We ran r2SCANh on monoclinic Cd2GaNbO6 [P21/c] and found that its theoretical E_g is 4.04 eV.
When orthorhombic In2N3Y [Cmc21] is calculated with hybrid DFT (HSE06), the theoretical E_g is 2.22 eV.
When rhombohedral B2O8SrTh2 [R-3m] is calculated with r2SCAN+rVV10, the theoretical E_g is 3.95 eV.
When orthorhombic BeGeN2 [Pmc21] is calculated with TASK, the theoretical E_g is 4.55 eV. Experimentally, it has a band gap of 4.9 eV (powder, diffuse reflectance).
When cubic ReSeTe [F-43m] is calculated with HSE06 with spin-orbit coupling, the theoretical E_g is 0.40 eV.
When monoclinic HOTm [P21/c] is calculated with hybrid DFT (HSE06) (remark: 4f levels left out), the theoretical E_g is 4.87 eV.
When trigonal Si2Te3 [P-3] is calculated with hybrid DFT (HSE06), the theoretical E_g is 2.64 eV. Experimentally, Si2Te3 (P-31c) has a band gap of 2.2 eV.
When cubic Ba2O6SbSc [Fm-3m] is calculated with hybrid DFT (HSE06), the theoretical E_g is 5.35 eV. Experiment gives Ba2O6SbSc (Fm-3m) a band gap of 4.2 eV (powder, diffuse reflectance).
When trigonal CaOs9Pt3Sb36Sr2 [P-3] is calculated with hybrid DFT (HSE06), the theoretical E_g is 0.50 eV.
When cubic LuO6Sc3 [Ia-3] is calculated with PBE0, the theoretical E_g is 6.27 eV.
We ran r2SCANh on Na5Mn2AlF12 [P-1] and found that its theoretical E_g is 3.56 eV.
When orthorhombic Cl2Cs4Se [Cmmm] is calculated with DFT (r2SCAN), the theoretical E_g is 1.74 eV.
When monoclinic CrO4W [C2/m] is calculated with hybrid DFT (HSE06), the theoretical E_g is 1.81 eV.
We ran r2SCAN+rVV10 on trigonal Se3Sn2 [P-3m1] and found that its theoretical E_g is 0.00 eV.
We ran hybrid DFT (HSE06) on Bi12WMo3Te2O36 [P1] and found that its theoretical E_g is 2.97 eV.
When BZT (Ba3O9Ta2Zn) is calculated with hybrid DFT (HSE06), the theoretical E_g is 4.99 eV.